## NaCl-type NaBr, +0.75% biaxial strain in the (111) plane
GW (G₀W₀@PBE) results
computed energy gap: 6.43 eV
measured: unstrained NaBr (Fm-3m): band gap = 7.1 eV

## Sb2Te3 (#62)
HSE06@PBE results
computed energy gap: 0.66 eV
measured: Sb2Te3 (rhombohedral tetradymite-type, R-3m): band gap = 0.24 eV (300 K, tunnelling spectroscopy)

## ZrMoPt4Si6 (#6), +1.5% uniaxial strain along [001], other dimensions held
WC results
computed energy gap: 0.00 eV

## β-Si3N4, -1% uniaxial strain along [0001]
LDA results
computed energy gap: 4.20 eV
measured: unstrained Si3N4 (amorphous): band gap = 5.0 eV (approximate value)

## Sr2AgGaO4 (P4/mmm)
MS2 results
computed energy gap: 1.68 eV

## Al2B3N5 (#8)
PW91 results
computed energy gap: 2.52 eV

## GeSi2 (Imma), at 4.5 GPa
GW (G₀W₀@PBEsol) results
computed energy gap: 0.86 eV

## PtS (P42/mmc), +1.8% shear strain between [110] and [001]
GW (G₀W₀@PBE) results
computed energy gap: 1.21 eV
measured: unstrained PtS (P42/mmc): band gap = 0.64 eV (thermal gap)

## YGa3O6 (#146)
r²SCAN+D3(BJ)-ATM results
computed energy gap: 3.73 eV

## ordered MoS1.75Se0.25 (#6), -4.5% biaxial strain in the (001) plane
PBE+D3(BJ) results
computed energy gap: 0.91 eV

## VMoSi4 (#65)
GGA-PBE results
computed energy gap: 0.00 eV

## AlGaSe2Te (R3m)
LDA results
computed energy gap: 0.00 eV

## tetragonal HfO2
rSCAN results
computed energy gap: 5.21 eV
measured: HfO2 (phase not stated): band gap = 5.8 eV

## InGaAlN3 (#156), +2.4% uniaxial strain along [11-20]
HSE06@PBE results
computed energy gap: 1.81 eV

## Pb3HfTi2O9 (#25)
HSE03 results
computed energy gap: 3.22 eV

## ordered Ta0.5Nb0.5B (#38), +2.25% shear strain between [001] and [100]
GGA-PBE results
computed energy gap: 0.00 eV

## ordered MgGe0.5Si0.5As2 (#82), at 10 GPa
WC results
computed energy gap: 0.00 eV

## W2Mo2SeS7 (Cm), +2% biaxial strain in the (100) plane
PBE+D3(BJ) results
computed energy gap: 0.45 eV

## La2Ti2O5Se (#123)
LAK results
computed energy gap: 0.00 eV

## ordered Sn0.4Ge0.6Se0.6Te0.4 (#160), +2.4% uniaxial strain along [010], other dimensions held
HSE results
remark: doubtful: the step to a band edge, which was taken from another method's bands, may not hold here
computed energy gap: 0.23 eV

## Li6NBr3 (#225), at 8 GPa
GW (G₀W₀@PBE) results
computed energy gap: 3.89 eV

## TiWO5 (Cc), +0.8% biaxial strain in the (100) plane
GGA-PBE results
computed energy gap: 2.21 eV

## MnFeCoNi5 (#123), on the lattice of MnFePtNi5
GGA-PBEsol results
computed energy gap: 0.00 eV

## Si2CN4 (#41), +3.6% biaxial strain in the (001) plane, other dimensions held
PBE0@PBE results
computed energy gap: 6.24 eV